{"formula": "KHg2Cl5", "sg": "Immm", "xc": "PET-MAD-S 1.6 (machine-learned potential)", "average volume per atom [Å³/atom]": 25.6}
{"formula": "Pb2SO", "sg": "Pmma", "xc": "r2SCAN meta-GGA", "average volume per atom [Å³/atom]": 21.7}
{"formula": "monoclinic CdSiO3", "xc": "DFT (PBEsol)", "average volume per atom [Å³/atom]": 12.7, "measured": "volume 12.62 Å³/atom (293 K, diffraction)"}
{"formula": "V15Nb", "sg": "Cmmm", "xc": "r2SCAN meta-GGA", "average volume per atom [Å³/atom]": 13.6}